Simulation summary

1. Ni4 P2 Zr1 in P42/mnm, #136: DFT-r2SCAN volume per atom 12.0 Å^3/atom
2. Cr1 F1 O1 in P21/m, #11: r2SCAN+U+rVV10 volume per atom 11.3 Å^3/atom
3. Sm4N2Se3 in C2/m: DFT-r2SCAN volume per atom 24.6 Å^3/atom
4. As1 Cl1 O2 Zn1 in P4mm, #99: r2SCAN+D4 volume per atom 15.5 Å^3/atom
5. MoAlB MAB phase: DFT-PBE volume per atom 11.7 Å^3/atom; vs lab value: volume 11.61 Å³/atom (diffraction)
6. LiSbO3 in Pnna: DFT-r2SCAN volume per atom 10.9 Å^3/atom; vs lab value: volume 10.78 Å³/atom (diffraction)
7. pyrite-type PtP2 in Pa-3: r2SCAN+rVV10 volume per atom 15.5 Å^3/atom; vs lab value: volume 15.40 Å³/atom (diffraction)
8. Cu4 Si4 Y3 in Immm, #71: DFT-r2SCAN volume per atom 16.7 Å^3/atom
9. H1 La2 Pt2 in Amm2, #38: r2SCAN+rVV10 volume per atom 20.2 Å^3/atom
10. C1 Tl2 Zr2 in P-3m1, #164: DFT-r2SCAN volume per atom 19.9 Å^3/atom
11. Cl1 O6 Pa3 in R-3m, #166: DFT-PBE volume per atom 15.3 Å^3/atom
12. Cu2CdI4 in C2/m: optB86b-vdW volume per atom 30.8 Å^3/atom
13. Na2S2O3 in Cmc21: DFT-r2SCAN volume per atom 15.5 Å^3/atom; vs lab value: Na2S2O3 (P21/c): volume 15.81 Å³/atom (diffraction)
14. Cu1 Na1 Te1 in P4/nmm, #129: r2SCAN+rVV10 volume per atom 22.1 Å^3/atom; vs lab value: volume 22.73 Å³/atom (diffraction)
15. GdTaIr6 in Fm-3m: DFT-PBE volume per atom 15.9 Å^3/atom
16. Dy1 Ni4 Sc1 in F-43m, #216: DFT-r2SCAN volume per atom 14.1 Å^3/atom
17. Al1 Cl1 H4 Sr1 in P3m1, #156: DFT-r2SCAN volume per atom 14.1 Å^3/atom
18. calcite-type ScBO3: BEEF-vdW volume per atom 10.3 Å^3/atom; vs lab value: volume 9.93 Å³/atom (diffraction)
19. Eu2 F2 Te1 in I4/mmm, #139: BEEF-vdW volume per atom 23.5 Å^3/atom
20. MgCuAs in Pnma: DFT-r2SCAN volume per atom 16.2 Å^3/atom; vs lab value: MgCuAs (P4/nmm): volume 16.31 Å³/atom (diffraction)
21. B1 Bi1 O3 Ra3 in P-421m, #113: r2SCAN+rVV10 volume per atom 26.6 Å^3/atom
22. Ba2 La1 Pd4 Y1 in Pmm2, #25: DFT-r2SCAN volume per atom 27.7 Å^3/atom
23. Cs1 Pt2 Zn1 in Cmmm, #65: DFT-PBE volume per atom 29.2 Å^3/atom
24. Au1 Ba2 O6 Sc1 in Fm-3m, #225: DFT-r2SCAN volume per atom 13.7 Å^3/atom